1. V2FeAu in P4/mmm, #123, under 4 GPa pressure: PET-OMat-S (machine-learned potential) average volume per atom 13.7 Å^3/atom
2. CsCl-type TiRu: GGA-PBEsol average volume per atom 14.2 Å^3/atom; vs experiment: volume 14.42 Å³/atom (diffraction)
3. MoPdSi2 in P2_1, #4: r²SCAN (remark: doubtful: it includes the strain energy of another functional's geometry) formation energy from the elements -0.36 eV/atom
4. Ba2HfPbO6 in I4/m, #87: GGA-PBEsol bulk modulus 143 GPa
5. Ni3Cu3Sn2 in R-3m: SevenNet-l3i5 (machine-learned potential) lowest ω_opt(Γ) (< 0 if imaginary) 28.91 cm^-1
6. body-centered cubic elemental lead: GGA-PBE density of states within about 0.2 eV of the Fermi energy 0.602 states/eV per atom, Fermi velocity averaged over the Fermi surface 13.11 10⁵ m/s
7. ordered Cd0.25Zn0.75O in P3m1, #156, biaxial ε∥ = +1.5%, (0001) plane: GGA-PBEsol εzz (z normal to the (0001) plane) -1.508 %
8. zirconium orthogermanate in P-4m2, #115: SevenNet-0 (machine-learned potential) average volume per atom 11.1 Å^3/atom; vs experiment: ZrGeO4 (I41/a): volume 10.41 Å³/atom (diffraction)
9. grattarolaite (Fe3PO7) in R3m: PBE+U formation energy from the elements -2.05 eV/atom
10. silicon(IV) oxide in P6_222, #180: HSE06@PBE calculated lowest direct band-gap energy E_dir 7.566 eV; vs experiment: SiO2 (P42/mnm): optical gap 8.75 eV (single crystal, 290 K, optical absorption threshold)
11. Fe2Co2PtNi in Amm2, #38, +2.4% biaxial strain in (010), no Poisson relaxation: PET-OMat-S (machine-learned potential) E(ε) − E(0) 15.64 meV atom⁻¹, direction-averaged in-plane stress σip (positive for tension) 8.306 GPa
12. HgZn5Te6 in Cm, #8, biaxial ε∥ = -2%, (100) plane: HSE06@PBE calculated lowest direct band-gap energy E_dir 1.684 eV
13. dicobalt germanide in Pnma, #62, biaxial ε∥ = -1%, (010) plane: GGA-PBEsol calculated energy gap 0.00 eV; vs experiment: unstrained Co2Ge (hexagonal, P63/mmc): band gap 0 eV (metallic, no gap)
14. La2NiSiSe6 in P4/mmm, at 5 GPa: GGA-PBE density of states within about 0.2 eV of the Fermi energy 0.377 states/eV per atom
15. rhombohedral antimony(III) iodide in R-3, #148: PBE+D3(BJ) a-axis length 7.387 Å, lattice constant c 20.47 Å, density ρ 5.175 g/cc, mean nearest-neighbour distance 3.017 Å, minimum first-shell distance around Sb 3.017 Å, maximum first-shell bond length around antimony 3.049 Å; vs experiment: a = 7.466 Å (BiI3 type), density 4.917 g/cm³ (hexagonal, 290 K)
16. SrPbTi2O6 in Pmm2, #25: MACE-MPA-0 (machine-learned potential) Voigt–Reuss–Hill shear modulus 50.01 GPa, E_VRH 124.2 GPa, polycrystalline Poisson's ratio ν (Hill average) 0.241, aggregate compressional wave velocity VP 4.831 km s⁻¹, transverse elastic wave velocity in the polycrystal 2.821 km s⁻¹, Debye temperature ΘD from the average sound velocity 397.6 K
17. ordered In0.5Ga0.5Sb in C222, #21, [010], [100] shear strain component = +4.5%: LDA calculated energy gap 0.00 eV; vs experiment: unstrained In0.5Ga0.5Sb (alloy, F-43m): band gap 0.34 eV
18. anhydrous calcium sulfate in F-43m, #216, uniaxial [111] strain of +2%: PET-MAD-S 1.6 (machine-learned potential) E(ε) − E(0) 0.832 meV atom⁻¹, uniaxial stress (tension positive) 0.490 GPa
19. Pt3Se4Te2 in P3m1, #156: GGA-PBE density of states within about 0.2 eV of the Fermi energy 0.298 states/eV per atom
20. HfCoNiSi2 in I-4m2, #119: GGA-PBEsol formation energy from the elements -0.81 eV/atom
21. Ti3AlO6 in R3, #146: SevenNet-l3i5 (machine-learned potential) Voigt–Reuss–Hill shear modulus 62.22 GPa, E_VRH 169.2 GPa, c11 304.4 GPa, c12 174.3 GPa, c13 151.0 GPa, c33 261.1 GPa
22. wurtzite InSb in P63mc: PBE0 (remark: doubtful: differences from other cells or methods may come from unequal k-meshes, smearings or other settings) calculated energy gap 1.36 eV; vs experiment: InSb (cubic, F-43m): band gap 0.18 eV (300 K)
23. Ca3AsTaO7 in I4mm, #107: PBE+D3(BJ) average volume per atom 13.7 Å^3/atom
24. ordered Ti0.25Zr0.5Hf0.25Si in Pmm2, #25: vdW-DF-cx (remark: doubtful: it includes the strain energy of another functional's geometry) formation energy from the elements -0.57 eV/atom
25. ordered HfSn0.5Ge0.5O4 in Immm, #71, biaxial ε∥ = -0.8%, (001) plane: GGA-PBE hole eff. mass (directional harmonic avg.) 1.737 m_e, E(ε) − E(0) 2.807 meV atom⁻¹, direction-averaged in-plane stress σip (positive for tension) -4.651 GPa
26. BaMnAsBi in I-4m2, on the lattice of BaMnSbBi: HSE largest on-site spin moment 4.319 μB
27. HfNiSi2 in Pmn2_1, #31: rSCAN (remark: doubtful: it includes the strain energy of another functional's geometry) formation energy from the elements -0.55 eV/atom
28. RbGaCuAs2 in P-4m2, #115, under 2 GPa pressure: WC (remark: doubtful) density of states within about 0.2 eV of the Fermi energy 0.198 states/eV per atom
29. gallium monotelluride, two-dimensional crystal: PBE+D3 hole eff. mass (directional harmonic avg.) 0.351 m_e
30. GaAlSb2 in R3m, +1.2% biaxial strain in the (0001) plane: HSE06@PBE calculated energy gap 0.55 eV
31. γ-nickel, ε = -2.25% along [110], all other strain components zero: RPBE calculated energy gap 0.00 eV; vs experiment: unstrained Ni (Fm-3m): band gap 0 eV (a metal, no gap)
32. Li2VF6 in P-3m1, #164: r²SCAN (remark: doubtful: it includes the strain energy of another functional's geometry) formation energy from the elements -3.07 eV/atom